{"compound": "LaAuSi", "space_group": "I-4m2", "method": "r2SCAN+D4", "remark": "doubtful: it includes the strain energy of another functional's geometry", "formation energy from the elements [eV/atom]": -0.9}
{"compound": "Pb7SnTe8", "space_group": "Fm-3m", "method": "DFT-PBEsol", "formation energy from the elements [eV/atom]": -0.4}
{"compound": "ZrAlSe", "space_group": "P4/nmm", "method": "SCAN+rVV10", "formation energy from the elements [eV/atom]": -1.0}
{"compound": "Sb2Te", "space_group": "P4/nmm", "method": "r2SCAN+D3(BJ)", "formation energy from the elements [eV/atom]": 0.2}
{"compound": "SrCuSF", "space_group": "P4/nmm", "method": "BEEF-vdW", "formation energy from the elements [eV/atom]": -2.2}
{"compound": "stolzite (PbWO4)", "system": "I41/a before relaxation", "method": "r2SCAN+rVV10", "remark": "doubtful: it includes the strain energy of another functional's geometry", "formation energy from the elements [eV/atom]": -2.1, "experiment": "formation enthalpy -1121 kJ/mol (tetragonal)"}
{"compound": "Ba3Li2Zn", "space_group": "P4/mmm", "method": "r2SCAN+D4", "formation energy from the elements [eV/atom]": 0.0}
{"compound": "RbAuC2", "space_group": "P42/mmc", "method": "AM05", "formation energy from the elements [eV/atom]": 0.2}
{"compound": "ScCoPdIn", "space_group": "F-43m", "method": "r2SCAN+rVV10", "formation energy from the elements [eV/atom]": -0.6}
{"compound": "TaCuAl", "space_group": "Imma", "method": "GAM", "formation energy from the elements [eV/atom]": -0.3}
{"compound": "ZrPdSn", "space_group": "P63mc", "method": "DFT-HSE06", "remark": "doubtful: it includes the strain energy of another functional's geometry", "formation energy from the elements [eV/atom]": -0.9}
{"compound": "Mg2GeO4", "space_group": "Fddd", "method": "DFT-r2SCAN", "formation energy from the elements [eV/atom]": -2.5}
{"compound": "Ba4BiTe2Br", "space_group": "I4/mmm", "method": "AM05", "formation energy from the elements [eV/atom]": -1.6}
{"compound": "Ag2Se3Mo3O16", "space_group": "C2", "method": "DFT-r2SCAN", "formation energy from the elements [eV/atom]": -1.3}
{"compound": "BaLuIn2", "space_group": "P4/mmm", "method": "PET-OMAD-S (machine-learned potential)", "formation energy from the elements [eV/atom]": -0.4}
{"compound": "Pt4GeSi", "space_group": "P4mm", "method": "DFT-PBEsol", "formation energy from the elements [eV/atom]": -0.5}
{"compound": "AlLaSn", "space_group": "P63/mmc", "method": "OFR2", "formation energy from the elements [eV/atom]": -0.7}
{"compound": "YHCl2", "space_group": "P63/mmc", "method": "DFT (LDA)", "formation energy from the elements [eV/atom]": -2.0}
{"compound": "Sn4GeS5", "space_group": "R-3m", "method": "DFT-HSE06", "remark": "doubtful: it includes the strain energy of another functional's geometry", "formation energy from the elements [eV/atom]": -0.3}
{"compound": "Sc2In2O", "space_group": "R-3m", "method": "r2SCAN+rVV10", "formation energy from the elements [eV/atom]": -1.5}
{"compound": "Ga2In3N5", "space_group": "R3m", "method": "DFT-r2SCAN", "formation energy from the elements [eV/atom]": -0.2}
{"compound": "HfZrTiSe6", "space_group": "P3m1", "method": "r2SCAN+D3(BJ)", "formation energy from the elements [eV/atom]": -1.5}
{"compound": "CaMoO4", "space_group": "Cmcm", "method": "DFT (LDA)", "formation energy from the elements [eV/atom]": -2.8, "experiment": "CaMoO4 (I41/a): formation enthalpy -1546 kJ/mol (298 K, Kubaschewski's thermochemical tables)"}
{"compound": "AlIn3S2Se4", "space_group": "P1", "method": "DFT-PBEsol", "formation energy from the elements [eV/atom]": -0.6}